First-principles data

formula; space group; case; method; remark; result; expt.
MgAl2TiO6; R-3, rhombohedral; -; r²SCAN; doubtful; hole effective mass mh* harmonically averaged over directions 1.153 m_e; -
L12 MnZn3; -; -; GGA-PBEsol; "not the ground state; without LO-TO splitting"; highest optical phonon frequency at Γ 246 cm⁻¹; -
Pb4SSeTe2; R-3m; -; r²SCAN; without LO-TO splitting; highest optical phonon frequency at Γ 190 cm⁻¹; -
C40 chromium disilicide; P6222, hexagonal; ε_[11-20] = +1.5%, uniaxial; r²SCAN; -; average volume per atom 11.7 Å^3/atom; unstrained CrSi2 (P6422): volume = 12.02 Å³/atom (diffraction)
Mg2HfRh4In; P4/mmm, tetragonal; -; GGA-PBEsol; -; room-temperature resistivity 6.0 μΩ-cm; -
TaRh; Pmma; on the lattice of MoRh; HISS; -; "DOS within ~0.2 eV of EF 0.466 states/eV per atom; average band velocity magnitude at EF 6.578 10⁵ m/s"; -
RbHI2; I4/mcm, tetragonal; -; BEEF-vdW; -; average volume per atom 41.2 Å^3/atom; -
GaAlB2P4; Amm2; -2% biaxial strain in the (001) plane; GGA-PBEsol; -; "E_strain 8.855 meV atom⁻¹; average in-plane stress (tensile positive) -4.631 GPa"; -
BaLaZr2O5; P4/mmm, tetragonal; -; GGA-PBEsol; -; compression modulus 146 GPa; -
SnGeS4; Cmmm; -; HSE; without LO-TO splitting; highest optical phonon frequency at Γ 395 cm⁻¹; -
Ti2CuAl3; R-3m, rhombohedral; -; r²SCAN+D3(BJ); -; net spin moment 0.30 μ_B/atom; -
Ba2PtCu; R3m, rhombohedral; -; rSCAN; doubtful: it includes the strain energy of another functional's geometry; formation enthalpy -0.46 eV per atom; -
Cs3RbCl4; Cmmm; -; MS1; doubtful; hole effective mass mh* harmonically averaged over directions 2.202 m_e; -
BaAlAgGe2; I-4m2, tetragonal; -; GGA-PBEsol; -; frequency of the lowest Γ-point optical mode (negative values denote imaginary frequencies) -64.20 cm⁻¹; -
TiZrSnS2Se4; Cm, monoclinic; -; LDA; -; average volume per atom 22.2 Å^3/atom; -
copper zinc tin sulfide (Cu2ZnSnS4); P-42m, tetragonal; -; r²SCAN; -; formation enthalpy -0.59 eV per atom; Cu2ZnSnS4 (I-4): formation enthalpy = -468 kJ/mol (at 298 K, by reaction calorimetry from simple sulphides)
La4AlGa3; Cm; +1% biaxial strain in the (001) plane; r²SCAN; -; average volume per atom 28.8 Å^3/atom; -
Sn4Se5; I4/m, tetragonal; -; GGA-PBEsol; without LO-TO splitting; highest optical phonon frequency at Γ 143 cm⁻¹; -
Ba2Y2LiAg3; I4mm, tetragonal; -; SevenNet-l3i5 (machine-learned potential); -; average volume per atom 30.4 Å^3/atom; -
Ag2ZnTiS4; I-4, tetragonal; -; r²SCAN+SOC; -; electron band mass 0.84 m_e; -
Ba2BiInS5; Cmc21, orthorhombic; -; GAM; -; average volume per atom 29.2 Å^3/atom; volume = 27.36 Å³/atom (293 K, diffraction)
Cs2NaIrCl6; Fm-3m, cubic; ε_[110] = +0.8%, uniaxial; r²SCAN; -; average volume per atom 27.5 Å^3/atom; -
BAl3Sb4; R3m, rhombohedral; under an applied pressure of 0.5 GPa; r²SCAN; -; "lattice parameter along the a axis 4.199 angstrom; c-axis length 41.65 angstrom; calculated density 4.533 g/cc; mean NN distance 2.520 angstrom; shortest Al–neighbor distance in the first coordination shell 2.613 angstrom; longest Al–neighbour distance in the first coordination sphere 2.670 angstrom"; -
NaIF; I4/mmm, tetragonal; -; GGA-PBEsol; -; frequency of the lowest Γ-point optical mode (negative values denote imaginary frequencies) -102.6 cm⁻¹; -